[DFT (r2SCAN)] Ti5Nb in Amm2, -1% uniaxial strain along [001]: density of states within about 0.2 eV of the Fermi level = 1.207 states/eV per atom, energy relative to the unstrained cell = 0.828 meV/atom, uniaxial stress, positive in tension = -0.945 GPa
[DFT (r2SCAN)] NbW2Mo4 in C2/m, +1.6% uniaxial strain along [001]: volume = 16.1 Å³ per atom
[DFT (r2SCAN)] Cd5MgSSe5 in P3m1: volume = 27.9 Å³ per atom
[WC] tetragonal sodium copper nitride Na₅CuN₂ in I4/mmm: volume = 23.0 Å³ per atom
[hybrid DFT (HSE06)] rhombohedral Li₂SiSeO₆ in R3: computed smallest direct gap = 5.855 eV, hole mass (harmonic mean over directions) = 2.947 m_e, shear modulus (Hill average) = 55.93 GPa, Young's modulus (Hill average) = 142.6 GPa, elastic constant C11 = 371.4 GPa, elastic constant C12 = 119.3 GPa
[DFT (PBEsol)] Ti5PbSi2 in I4/mcm, on the lattice of Ti5GeSi2: density of states within about 0.4 eV of the Fermi level = 0.940 states/eV per atom
[DFT (PBEsol)] orthorhombic Au-Cu-Sn compound AuCu₅Sn₂ in Pmm2: density of states within about 0.2 eV of the Fermi level = 0.265 states/eV per atom
[rev-vdW-DF2] monoclinic C₆H₈P₂O₄S in P2₁/m: computed smallest direct gap = 1.503 eV
[HISS] monoclinic calcium titanium bromide CaTiBr₅ in C2/c: net magnetic moment = 0.14 μB per atom
[DFT (PBEsol)] D022 TaPd₃ in I4/mmm: volume = 14.9 Å³ per atom [measured: volume = 15.01 Å³/atom (diffraction)]
[DFT (r2SCAN)] In4TeS3 in C2/m, Cm order with 50% unlike pairs: volume = 27.5 Å³ per atom
[EAM (force field)] tetragonal Ti-Ni-Al compound TiNi₂Al₅ in I4/mmm (remark: doubtful: it relaxed to a cell whose proportions differ from the given one's by over 8%): volume = 15.6 Å³ per atom
[DFT (r2SCAN)] tetragonal Rh-Cu-Ni compound Rh₈CuNi in P4/mmm, at 16 GPa: reflectance at 589 nm = 81.90 %, refractive index at 589 nm = 2.111, refractive index at 193 nm = 0.812, extinction coefficient at 193 nm = 2.134
[PET-OMat-S (machine-learned potential)] rhombohedral Sc-Co-Cu-Ga compound Sc₄CoCu₂Ga in R3̄m, -2.4% (101̄0) biaxial strain: energy relative to the unstrained cell = 9.189 meV/atom, mean in-plane stress, positive in tension = -3.608 GPa
[SCAN] orthorhombic Cs-K-Mg-Pb compound CsKMgPb in Ama2: volume = 44.3 Å³ per atom
[DFT (r2SCAN)] monoclinic ordered Ag₂Si₀.₅Ge₀.₅S₃ in Cm, at 8 GPa: longest distance from Ag to its first shell of neighbours = 2.647 Å, change in volume = -13.12 %